First-principles data

Sc₃Al₄Ge₂ in P-62m | SevenNet-l3i5 (machine-learned potential) | ΔHf: -0.59 eV/atom
Sn2PbSi in C2 | DFT (LDA) (remark: without LO-TO splitting) | highest optical phonon frequency at Γ: 411 cm-1
CaO in P6₃/mmc | DFT (r2SCAN) (remark: without LO-TO splitting) | highest optical phonon frequency at Γ: 535 cm-1 [measured: CaO (Fm-3m): highest zone-centre phonon 311 cm⁻¹]
ZnIn2Se4 in R3m | vdW-DF-cx (remark: without LO-TO splitting) | highest optical phonon frequency at Γ: 235 cm-1